DFT results

Formula; Space group; System; measured; Method; Remark; Result
trigonal KNaTeBr6; P312; neutral native Br interstitial, cell size N_atoms = 27; -; HSE06+SOC; doubtful; calculated widest gap near the Fermi level 1.900 eV
hexagonal GeO2; -; -; band gap 6.6 eV (hexagonal, quartz type); CAM-B3LYP; -; "calculated widest gap near the Fermi level 8.645 eV; calculated gap between filled and empty levels 8.645 eV"
hexagonal La3CuGeS7; P63; Cl-for-S substitution (site 2 of 3), 1 out of 14; undoped La3CuGeS7 (hexagonal, P63): band gap 2.57 eV (approximate); r²SCAN-L; -; "calculated widest gap near the Fermi level 1.609 eV; calculated gap between filled and empty levels 0.000 eV"
monoclinic Ga6PAs5; Pm; -; -; HSE06; -; "calculated widest gap near the Fermi level 1.595 eV; calculated gap between filled and empty levels 1.595 eV"
Sc2InGaN4; R3m; neutral In-on-Ga antisite, 32-atom cell; -; r2SCAN; -; "calculated widest gap near the Fermi level 1.349 eV; calculated gap between filled and empty levels 1.349 eV"
Hf2S3Se; P3m1; neutral S-on-Se antisite, 24-atom cell; -; HSE12; -; "calculated widest gap near the Fermi level 1.800 eV; calculated gap between filled and empty levels 1.800 eV"
monoclinic Ca2VMnO7; Cm; neutral vacant O site (site 3 of 5), cell size N_atoms = 33; -; r2SCAN; -; "calculated widest gap near the Fermi level 1.192 eV; calculated gap between filled and empty levels 1.192 eV"
monoclinic Ag3P11; Cm; Pt-for-Ag substitution (site 3 of 3), 1 out of 6; -; optB88-vdW; -; "calculated widest gap near the Fermi level 0.629 eV; calculated gap between filled and empty levels 0.000 eV"
orthorhombic FeSO4; Pmn21; neutral vacant O site (site 2 of 3), cell size N_atoms = 24; -; HSE06; not the ground state; "calculated widest gap near the Fermi level 3.857 eV; calculated gap between filled and empty levels 3.857 eV; net spin moment of the cell 16 μB; largest spin moment on one atom 3.643 μB"
rhombohedral CsLiTlBi; R3m; Sb-for-Bi substitution, 1 out of 8; -; DSH; -; "calculated widest gap near the Fermi level 0.771 eV; calculated gap between filled and empty levels 0.771 eV"
hexagonal In3AlO6; P-6m2; neutral vacant O site (next to 4 In), cell size N_atoms = 30; -; r²SCAN+D3(BJ)-ATM; -; "calculated widest gap near the Fermi level 1.980 eV; calculated gap between filled and empty levels 1.980 eV"
α-SrTa2O6; -; Ru-for-Ta substitution, 1 out of 8; undoped SrTa2O6 (Pnma): band gap 4.4 eV (powder, diffuse-reflection absorption spectroscopy); DSH; -; "calculated widest gap near the Fermi level 4.280 eV; calculated gap between filled and empty levels 4.280 eV; net spin moment of the cell 3 μB; largest spin moment on one atom 1.931 μB"